A V_{Al}⁰ center in a sheet of AlCoCl6 (32 atoms/cell) was studied in HSE06 (remark: doubtful: the cells may be in different spin or electronic states, so their differences needn't come from the stated change), where its calculated widest gap near the Fermi level equals 1.234 eV, its net spin moment of the cell equals 7 μB and its largest spin moment on one atom equals 3.053 μB.
Within LDA, the (0 0 1) facet of In2PdSc (Cmcm, no. 63) (slab thickness = 3.6 Å) is found to have a density of states within about 0.2 eV of the Fermi level of 1.410 states/eV per atom.
A (100) film of Mo2RuNi (about 8 Å thick ({110} on the underlying tetragonal axes), with Ag for the outermost Ni) was studied in r2SCAN, where its work function equals 4.48 eV.
The (101) surface of Hf3Zn2In (P4/mmm) (11.7 Å film) was studied in HSE06 (remark: doubtful: it includes the strain energy of another functional's geometry), where its surface energy equals 1.80 J/m2.
A neutral Al vacancy (site 3 of 3) in SrAl12 (I4/mmm) (52-atom cell) was studied in LDA, where its density of states within about 0.4 eV of the Fermi level equals 0.426 states/eV per atom.
CoTeS2 (R-3m, no. 166) was studied in MACE-MPA-0 (machine-learned potential), where its shear modulus (Hill average) equals 10.66 GPa, its Young's modulus (Hill average) equals 30.34 GPa, its elastic constant C11 equals 92.42 GPa, its elastic constant C12 equals 62.70 GPa, its elastic constant C13 equals 29.30 GPa and its elastic constant C33 equals 172.6 GPa.
PbCs2Br4 (C2/m, no. 12) was studied in PBEsol, where its bulk modulus equals 16 GPa.
Within HSE06, the (1 0 0) facet of Cu2GeS3 (Imm2, no. 44) (slab thickness = 9.4 Å) is found to have a calculated smallest direct gap of 1.018 eV. When bulk Cu2GeS3 (Cc) is measured, the band gap is 1.59 eV (exciton photoluminescence).
Within PBEsol, a V_{As}⁰ center (site 2 of 2) in Ga4NAs3 (Amm2, no. 38) (32-atom supercell, elemental reference states) is found to have a formation energy of 1.33 eV.
Within GAM, an Ir_{Co} center (site 2 of 4) in Co8NbHf2Sc (R3m, no. 160) (sublattice concentration 1/24) is found to have a density of states within about 0.4 eV of the Fermi level of 1.365 states/eV per atom.
Within HSE06, Mg2Ca7SN5 (P1, no. 1) (intermediate pair configuration) is found to have a lattice constant a of 7.392 Å, a lattice constant b of 8.489 Å, a lattice constant c of 9.496 Å and a shortest distance between the two S atoms of 4.155 Å.
Within r2SCAN, YScPt4Al2 (P-6m2) is found to have a lattice constant a of 4.274 Å and a lattice constant c of 9.000 Å.